We ran TPSS on cubic ordered Mg0.75Zn0.25Te [P-43m] (+2% isotropic strain within the (111) plane) and found that its volume is 33.7 Å³/atom. When cubic Ti5W3 [Im-3m] is calculated with EAM (force field) (remark: without LO-TO splitting), the highest zone-center phonon is 321 cm-1. When tetragonal ErFeC4 [I4/mmm] is calculated with DFT-PBE, the formation energy is 0.63 eV/atom. When monoclinic YLuTa2O8 [C2] (under uniaxial strain of +3% in the [010] direction) is calculated with DFT-r2SCAN (remark: doubtful), the electron effective mass is 1.46 m_e. When trigonal ordered In0.5Ga0.5P [P3m1] is calculated with PBEsol+D3(BJ), the volume is 22.3 Å³/atom. When beta-cristobalite silicon(IV) oxide [I-42d] (+1.5% isotropic strain within the (001) plane) is calculated with HSE06@PBE, the calculated band gap is 7.45 eV. As measured, unstrained SiO2 (quartz, P3121) has a band gap of 9.0 eV (approximate). We ran EAM (force field) on cubic metallic silver [Fm-3m] and found that its volume is 17.1 Å³/atom. In experiments on it, the volume is 17.05 Å³/atom (293 K, diffraction). When trigonal TiWCN [P3] (under 10 GPa pressure) is calculated with WC, the density of states within about 0.4 eV of the Fermi level is 0.344 states/eV per atom. We ran PET-OMAD-S (machine-learned potential) on trigonal GaAlNAs [P3m1] (in the GaAlNP lattice) (remark: without LO-TO splitting) and found that its highest zone-center phonon is 556 cm-1. When monoclinic CoPt4Ni3Si8 [Pm] (+2.4% axial strain along [001] at fixed cross-section) is calculated with DFT-PBE, the mean distance to the nearest neighbour is 2.363 Å and the shortest distance from Ni to its first shell of neighbours is 2.270 Å. We ran DFT-PBEsol on orthorhombic zirconium orthogermanate [Cmmm] and found that its density is 5.663 g/cm³, its mean distance to the nearest neighbour is 1.942 Å, its lattice constant a is 6.538 Å, its lattice constant b is 6.679 Å, its lattice constant c is 3.060 Å and its mean distance from the Ge site to its 6 nearest neighbours is 1.937 Å. When tetragonal ordered AlAs0.5P0.5 [P-4m2] (-1.5% axial strain along [110] at fixed cross-section) is calculated with DFT-HSE06 (remark: doubtful: it includes the strain energy of another functional's geometry), the energy relative to the unstrained cell is 0.712 meV/atom. When rhombohedral ordered Ga0.2Al0.8N [R3m] is calculated with DFT-PBE, the lattice constant a is 3.136 Å, the lattice constant c is 38.41 Å, the density is 3.773 g/cm³ and the mean distance to the nearest neighbour is 1.910 Å. We ran MACE-MPA-0 (machine-learned potential) on NiAs-type rhodium monotelluride (remark: without LO-TO splitting) and found that its highest zone-center phonon is 156 cm-1. When Ba3Ti2SnO9 [P4/mmm] (at 12 GPa) is calculated with DFT-PBEsol, the electron effective mass is 0.60 m_e. We ran DFT-PBE on rhombohedral ZrTaCSi [R3m] (under 6 GPa pressure) and found that its density of states within about 0.2 eV of the Fermi level is 0.626 states/eV per atom and its mean Fermi velocity is 4.167 10⁵ m/s. When CsPbCl3 [I4/mcm] is calculated with DFT-PBEsol, the volume is 34.3 Å³/atom. Experiment gives CsPbCl3 (Pm-3m) a volume of 35.22 Å³/atom (diffraction). We ran DFT-PBEsol on Sb2RuFeO6 [C2/m] (at 5 GPa) (remark: doubtful) and found that its largest spin moment on one atom is 3.014 μB. We ran DFT-HSE06 on a two-dimensional (2D) nanosheet of Bi2Sb2Se3Te3 (remark: doubtful) and found that its ionization potential is 5.90 eV. When trigonal TiPbCSn [P3m1] is calculated with MACE-MPA-0 (machine-learned potential), the volume is 21.4 Å³/atom. When In2CrFe3O9 [Ama2] is calculated with PBE+U, the magnetic moment is 0.13 μB/atom. We ran DFT-PBEsol on CdZnTe2 [P3m1] (+0.75% uniaxial strain along [11-20]) and found that its volume is 30.8 Å³/atom. When CdZn4SSe4 [Imm2] is calculated with PBEsol+D3, the calculated smallest direct gap is 1.318 eV. When trigonal Cs2CuScCl6 [P-3m1] (in the Cs2CuAlCl6 lattice) is calculated with PBE0, the calculated smallest direct gap is 4.357 eV. We ran PBE+U on cubic RbK2VO3 [P2_13] and found that its formation energy is -1.87 eV/atom. When a sheet of TiSnSe4 is calculated with DFT-PBEsol, the lattice constant a is 3.578 Å, the lattice constant b is 6.519 Å, the mean distance to the nearest neighbour is 2.582 Å and the height between the outermost atoms is 3.151 Å. When orthorhombic Fe2PtNi [Cmmm] (-3% isotropic strain within the (010) plane) is calculated with DFT-PBEsol, the longest distance from Fe to its first shell of neighbours is 2.591 Å and the strain normal to the (010) plane is 2.849 %. When epsilon-iron monosilicide [P2_13] (-1% isotropic strain within the (111) plane) is calculated with SevenNet-l3i5 (machine-learned potential), the energy relative to the unstrained cell is 2.282 meV/atom and the mean in-plane stress, positive in tension is -3.363 GPa. When monoclinic RuFeS4 [P2/m] (+0.5% isotropic strain within the (010) plane) is calculated with DFT-PBEsol, the volume is 14.1 Å³/atom. When trigonal RbAu3Se2 [P-3m1] is calculated with DFT-r2SCAN, the lowest optical phonon at the zone centre (negative if imaginary) is 35.00 cm⁻¹. We ran DFT-PBEsol on tetragonal MgLa2Ni2 [P4/mbm] (+2% isotropic strain within the (001) plane) (remark: doubtful) and found that its density of states within about 0.2 eV of the Fermi level is 0.829 states/eV per atom and its energy relative to the unstrained cell is 4.327 meV/atom. When rhombohedral Zn3GeO4 [R3m] is calculated with vdW-DF2, the calculated smallest direct gap is 0.597 eV.